At the r2SCAN+rVV10 level, elpasolite Cs2LiYBr6 shows a V/N of 32.9 Å³ per atom.
At the r2SCAN meta-GGA level, MnS2 [No. 166] shows a V/N of 21.4 Å³ per atom. As measured, MnS2 (Pa-3) has a volume of 18.76 Å³/atom (diffraction).
At the DFT (PBE) level, GaBO3 [No. 15] shows a V/N of 8.4 Å³ per atom. Experimentally, GaBO3 (R-3c) has a volume of 8.53 Å³/atom (100 K, diffraction).
At the r2SCAN meta-GGA level, UHfN2 [P42/mmc] shows a V/N of 13.1 Å³ per atom.
According to r2SCAN meta-GGA, Mg2WTe2Cl4 [R3m] has a V/N of 24.6 Å³ per atom.
According to r2SCAN meta-GGA, Fe3P [No. 225] has a V/N of 10.7 Å³ per atom.
At the r2SCAN meta-GGA level, SrCu2As2 [I4/mmm] shows a V/N of 19.0 Å³ per atom.
According to r2SCAN+U, CrUO6 [No. 131] (no spin) has a V/N of 23.8 Å³ per atom.
At the r2SCAN meta-GGA level, Sn [No. 51] (no spin) shows a V/N of 39.2 Å³ per atom. Experimentally, Sn (I41/amd) has a volume of 27.05 Å³/atom (diffraction).
At the rev-vdW-DF2 level, TlPtO3 [C2/m] shows a V/N of 17.4 Å³ per atom.
According to r2SCAN meta-GGA, Ba2CoSbO6 [P4/mmm] has a V/N of 13.3 Å³ per atom.
At the r2SCAN+rVV10 level, KCaInSb2 [No. 119] shows a V/N of 34.5 Å³ per atom.
At the r2SCAN+rVV10 level, LiNbO3 [No. 11] shows a V/N of 11.5 Å³ per atom. As measured, LiNbO3 (R3c) has a volume of 10.62 Å³/atom (diffraction).
At the r2SCAN0 level, Li2SiO3 [No. 36] shows a V/N of 9.6 Å³ per atom. Measurements on Li2SiO3 (Cmc21) find a volume of 9.83 Å³/atom (298 K, diffraction).
According to DFT (PBE), Zr2Al [No. 70] has a V/N of 20.6 Å³ per atom.
According to r2SCAN+rVV10, NaLiGa2S4 [No. 82] has a V/N of 21.3 Å³ per atom.
At the r2SCAN meta-GGA level, Li2BaPbO4 [No. 12] shows a V/N of 13.9 Å³ per atom.
At the r2SCAN meta-GGA level, CuF4 [Cmce] shows a V/N of 11.8 Å³ per atom.
At the DFT (PBE) level, Ba2InBSe5 [No. 26] shows a V/N of 30.6 Å³ per atom.
According to r2SCAN meta-GGA, Tl2O [No. 166] has a V/N of 23.8 Å³ per atom. As measured, Tl2O (R-3m) has a volume of 22.51 Å³/atom (diffraction).
According to PBE0, La2O2(SO4) [No. 15] has a V/N of 13.8 Å³ per atom.
At the r2SCAN meta-GGA level, Ta3WNi4 [No. 123] shows a V/N of 13.9 Å³ per atom.
At the DFT (PBE) level, RuOCl2 [Immm] shows a V/N of 22.0 Å³ per atom.
At the DFT (PBE) level, Cr2WN4 [No. 227] shows a V/N of 10.5 Å³ per atom.